r²SCAN predicts that BeAl2S4 [I-4] has a total magnetic moment per atom of 0.00 μB/atom.

PBE-D3(BJ) predicts that CAN-type SiO2 at 360 K and 3 bar has a framework energy above the quartz analogue of 10.4 kJ/mol per T.

PBEsol predicts that GaN: the GaN(10−10) surface with 2 N and 4 H added, structure f0ac80 has an energy difference ΔE with respect to the starting configuration of -7.50 eV.

r²SCAN gives ZrMg₂ [P6₃/mmc] a heat of formation of 0.07 eV atom⁻¹.

DD-RSH-CAM, with the vacuum from r2SCAN gives the (001) surface of Zn3Be2Se5 [C2] an ionization energy (IE) calculated with the DD-RSH-CAM hybrid functional of 7.17 eV and an EA (DD-RSH-CAM) of 3.28 eV.

PBEsol gives TiN: the TiN(001) surface with 3 O added, structure b6d60f an energy difference ΔE with respect to the starting configuration of -0.19 eV.

r2SCAN+rVV10 gives AlPtK [P4/nmm] a volume of 24.3 A^3/atom.

r²SCAN predicts that Ca3S2F2 [R-3m] has a density ρ of 2.79 g/cm³ and a cohesive energy of 5.19 eV atom⁻¹.

r2SCAN+rVV10 predicts that HfSn2S6 [P-31m] has a density ρ of 4.84 g/cm³, an energy above the lowest-energy combination of other phases of 68 meV per atom and a cohesive energy of 4.45 eV atom⁻¹.

r²SCAN predicts that AlInS₃ [Cc] has a G of 17 GPa and a modulus of elasticity in tension of 43 GPa.

HSE gives Ag₂BaGeS₄ [I4̄2m] a calculated energy gap of 1.65 eV. In the lab, it shows a band gap of 2.02 eV (powder, UV-Vis-NIR diffuse reflectance).

r2SCAN+rVV10 gives ZnO [F-43m] a total magnetic moment per atom of 0.00 μB/atom. Experimentally, ZnO (P63mc) has a saturation moment per atom of 0.0045 μB (298 K, defect-induced magnetism, 480 nm thick film, maximum versus thickness; bulk is diamagnetic, SQUID magnetometry).

GGA-PBE predicts that the (211) face of RuLu₂ [I4/mcm] has a surface energy γ of 1.10 J/m^2.

r2SCAN+rVV10 gives Sn₂TlI₅ [I4/mcm] a heat of formation of -0.58 eV atom⁻¹.

r2SCAN gives germanium containing 10^20.15 gallium atoms per cm³ and grown at 750 °C a log10 of the free hole concentration p in cm⁻³ of 20.15, an acceptor ionisation energy of 0.00847 eV, a log10 concentration at the solubility limit (at./cm³) of 20.85 and a dopant supersaturation of -0.531 eV.

r2SCAN+rVV10 gives TiLi₄S₄ [I222] a density ρ of 1.94 g/cm³, an energy above the lowest-energy combination of other phases of 103 meV per atom and a cohesive energy of 4.08 eV atom⁻¹.